compound, symmetry, system, functional, remark, calculated band gap [eV], experiment
AlVO3, R3c, -, r²SCAN+U, -, 1.40, -
orthorhombic ordered Zr₀.₇₅Ti₀.₂₅B₂, "Pmmm, No. 47", -, r2SCAN, -, 0.00, -
orthorhombic BeCdO₂, "Pca2₁, No. 29", -, r2SCAN, -, 0.00, -
LN-type O₃SnZn, -, -, r2SCAN, -, 2.00, band gap = 3.4 eV
anti-CdI2-type Ti2O, P-3m1, -, r2SCAN, -, 0.00, -
monoclinic O₅Sn₃V, "P2₁/c, No. 14", -, r²SCAN+U+rVV10, -, 0.94, -
Ta3Si2, P4/mbm, no spin, r2SCAN, -, 0.00, -
rhombohedral Al₅As₄Cd₆NaS₈, "R3m, No. 160", -, HSE06, -, 2.15, -
RhVS4, P41, -, HSE06+D3, -, 1.42, -
tetragonal AgOSbTh, "P4/nmm, No. 129", -, HSE06, without spin-orbit coupling, 0.18, -
monoclinic CaCd₃Na₄O₁₀Zr₂, "C2/m, No. 12", -, HSE06, -, 3.85, -
Zr2TiO6, Fddd, -, HSE06, -, 4.49, -
triclinic Ba₃GaN₄Ti, "P1̄, No. 2", -, r2SCAN, -, 1.32, -
ilmenite AgO₃Sb, -, -, HSE06, -, 1.80, "optical gap = 2.5 eV (at room temperature, by spectroscopic ellipsometry, on a pressed pellet)"
tetragonal NO₄RuW, "P4₂/ncm, No. 138", -, r²SCAN+rVV10, -, 0.56, -
TiTcO4, P21/c, -, HSE06, -, 1.75, -
B4CN4, R-3c, -, HSE06, -, 4.12, -
monoclinic As₃AuSiSn₂, "Pc, No. 7", -, r²SCAN+rVV10, -, 0.00, -
tetragonal Br₅Cs₃Mn, "I4/mcm, No. 140", -, r²SCAN+U+rVV10, -, 4.26, -
Ni2TeS2, Pmma, -, r²SCAN+rVV10, -, 0.00, -
rhombohedral MnO₂V, "R3̄m, No. 166", -, r2SCAN, -, 1.07, -
cubic CuFeO₈Rh₄, "F4̄3m, No. 216", -, HSE06, -, 1.53, -
rhombohedral O₃PbTc, "R3̄c, No. 167", -, HSE06, -, 2.57, -
In2Ta2O5, Imm2, -, r2SCAN, -, 0.00, -
defect stannite Ga₂Se₄Zn, "I4̄2m, No. 121", -, r²SCAN+rVV10, -, 1.61, "band gap = 2.32 eV (defective stannite, single crystal, 298 K, optical absorption)"
tetragonal ordered CuIn₀.₅Ga₀.₅S₂, "I4̄2m, No. 121", -, HSE06, -, 1.43, -
NiIr2O5, C2/m, -, r²SCAN+U, -, 0.00, -
P2O5, Fdd2, -, r2SCAN, -, 6.41, P2O5 (amorphous): optical gap = 8.6 eV (UV absorption edge)
ScSn2SbS6, P21, -, HSE06+D3, -, 1.87, -
orthorhombic B₃NO₃, "Pmc2₁, No. 26", -, HSE06, -, 9.03, -
CaRhAs, P213, -, r²SCAN+rVV10, -, 0.00, -
BiNi2TiO6, P212121, -, r²SCAN+U+rVV10, -, 0.47, -